Simulation summary

CaLaCu4(100) in C2/m by r2SCAN -> surface formation energy 0.8 J m-2
TmLuCl6 in C2/c by r2SCAN -> enthalpy of formation -2.6 eV/atom
calcite-type ZnCO3 by r2SCAN+rVV10 -> V/N 9 Å3/atom; vs experiment: volume = 9.39 Å³/atom (diffraction)
Cs3AsO3 in R-3c by r2SCAN0 -> theoretical bandgap energy 4.2 eV